DFT results

According to r²SCAN, Mo3Sb in #223 has a volume per atom of 16.5 A^3/atom.
According to HSE06, lead hexachloroplatinate in #148 has a computed band gap of 2.53 eV.
According to r²SCAN, the (001) surface of LaDyRu2Si2 in P4/nmm has a surface energy γ of 0.39 J/m².
According to r2SCAN+rVV10, the (100) surface plane of TaTc in #221 has an E_vac − E_F of 3.22 eV.
At the r²SCAN level, TbPdAl in P-62m shows a volume per atom of 19.8 A^3/atom.
According to HSE06, K2CeO3 in #12 has a computed minimum direct energy gap of 4.22 eV.
At the r²SCAN level, MgMoO3 in P-1 shows a volume per atom of 10.6 A^3/atom.
At the r²SCAN level, LiLa2NbO6 in #14 shows a ρ of 6.10 g/cc, an energy relative to competing phases of 5 meV atom⁻¹ and a cohesive energy (E_coh) of 6.61 eV/atom.
According to r2SCAN+rVV10, Ba2YInSe5 in Cmc21 has a net spin moment of 0.00 μB/atom.
According to r2SCAN+rVV10, the (011) surface of TiNb2SnH2 in Ama2 has a surface energy γ of 1.80 J/m².
At the GGA-PBE level, ScInSn in #141 shows a computed band gap of 0.00 eV.
According to r²SCAN, U3Fe4Ge4 in #71 has a computed band gap of 0.00 eV.
At the PET-MAD corrected by rev-vdW-DF2, by classical dynamics level, BaSrH4 in #26 (element: H, temperature: 600, vacancies: 2) shows a base-10 logarithm of the hydrogen tracer diffusivity D* (or its upper bound) at 600 K and 2% vacancies on the H sublattice, by MD using a DFT-corrected machine-learning potential of -5.99 cm²/s and a base-10 logarithm of the partial ionic conductivity of hydrogen at 600 K with 2% of H sites unoccupied (value or upper bound) of -0.77 log₁₀ of S/cm.
At the PBEsol level, Si: the Si(001) surface with 3 Al and 1 O added, structure f76411 shows an E − E_initial of 0.09 eV.
At the r²SCAN level, Y4Ti3WSi4 in P-42m shows a volume per atom of 20.2 A^3/atom.
According to r²SCAN, the (111) surface plane of double perovskite Ba2YSbO6 in #225 has a surface energy γ of 1.68 J/m².
According to r2SCAN+rVV10, thallium cadmium triiodide in #62 has a net spin moment of 0.00 μB/atom.
At the r²SCAN level, ErAl3C3 in #194 shows a volume per atom of 12.3 A^3/atom.
According to r²SCAN, the (011) surface plane of indium oxyfluoride in #70 has a surface energy γ of 0.91 J/m².
At the band alignment in G0W0 (on r2SCAN's bands) level, the (0001) surface plane of PbLa2I2 in #164 shows an E_vac − E_VBM (G0W0, lowest-energy surface) of 4.77 eV and a depth of the G0W0 quasiparticle conduction band edge below the vacuum level of 4.41 eV.
At the r2SCAN+rVV10 level, Sr4PNI2 in #10 shows a volume per atom of 30.4 A^3/atom.
At the r2SCAN+rVV10 level, HoTe3 in Cmcm shows a formation energy of -1.05 eV/atom.
According to r²SCAN, Ag2CoO2 in #164 has a largest local moment of 0.12 Bohr magnetons, a magnetization of 0.03 T, an abs((N_↑ − N_↓)/(N_↑ + N_↓)) at E_F of 65 % and an energy of the lowest non-ferromagnetic order relative to the ferromagnetic state of 4 meV per magnetic atom.
At the r²SCAN level, Mo5P4S in #38 shows a volume per atom of 14.4 A^3/atom.
At the BEEF-vdW level, Si2O3Cl2 in #150 shows a ρ of 1.73 g/cc.
According to r2SCAN+rVV10, MoPt in Pmma has a ρ of 16.11 g/cc, an energy relative to competing phases of -59 meV atom⁻¹, a cohesive energy (E_coh) of 6.42 eV/atom and a Fermi-level density of states of 0.68 per eV per atom. As measured, MoPt (phase not stated) has a density of 15.7 g/cm³ (approximate).
At the DD-RSH-CAM with spin-orbit coupling level, LiAlSe2 in Pna21 shows a computed band gap of 4.91 eV. Experimentally, it has a band gap of 3.6 eV (powder, optical band gap).
At the a learned potential, which relaxed it where DFT didn't level, Mg2Al5 in #191 shows a MLIP-relaxed volume of 18.24 A^3/atom, a formation energy of the structure optimised solely with a machine-learnt potential of 0.040 eV/atom and an energy above hull (E_hull) from relaxation with only a machine learning interatomic potential of 54 meV atom⁻¹.
According to learned potential, on a structure that it relaxed and DFT didn't, the (100) surface plane of pyrite-type palladium diarsenide has an O adsorption energy from a machine-learned potential (structure relaxed with the same potential) of 1.41 eV, an energy of adsorption of OOH from a machine-learning force field (MLFF) at the MLFF-relaxed geometry of 3.79 eV and an oxygen adsorption energy minus OOH adsorption energy, relaxed and evaluated with a machine-learning interatomic potential of -2.38 eV.
At the GGA-PBE level, LaRe2 in #227 shows a net spin moment of 0.00 μB/atom.
According to HSE06, BaIn2GeTe6 in I422 has a computed minimum direct energy gap of 1.31 eV.
According to r²SCAN, kyawthuite (bismuth antimonate) has a net spin moment of 0.00 μB/atom.